1. L10 PdZn (No. 123), +1.6% [001] uniaxial strain: rVV10 mean atomic volume 14.8 A^3/atom [measured: unstrained PdZn (P4/mmm): volume = 14.06 Å³/atom (diffraction)]
2. wurtzite HgTe: BLYP polycrystalline shear modulus in the Voigt-Reuss-Hill approximation 11.55 GPa, Young's modulus E in the Hill approximation 31.44 GPa, c<sub>33</sub> 65.97 GPa, c<sub>44</sub> 11.01 GPa, S-wave velocity of the polycrystalline material 1.290 km s⁻¹, Θ<sub>D</sub> (elastic) 127.2 K [measured: HgTe (F-43m): shear modulus = 14.7 GPa, Young's modulus = 39.4 GPa (290 K, Hill average from single-crystal stiffnesses), Debye temperature = 141.5 K]
3. C3 Mo1 W2 (No. 187): DFT-r2SCAN ΔE<sub>f</sub> -0.21 eV per atom
4. In1 O6 Sc3 (No. 8), (010) biaxial strain, ε<sub>∥</sub> = +3.6%, ε<sub>⊥</sub> = 0: DFT-PBE calculated E<sub>g</sub> 3.07 eV
5. C1 Ge2 Si2 Sn1 (No. 156), -2% [0001] uniaxial strain: DFT-r2SCAN (remark: doubtful) density of states within about 0.4 eV of the Fermi energy 0.083 states/eV per atom
6. Bi2 Ge1 Se2 Te2, 2D form: DFT-PBEsol (remark: doubtful) ionisation energy 5.75 eV
7. CdZn3Se4 (Cm), at 12 GPa: PBE+D3(BJ) CBM effective mass 0.11 m₀
8. ZrSnS2Se2 (P-3m1): vdW-DF-cx calculated E<sub>g</sub> 0.31 eV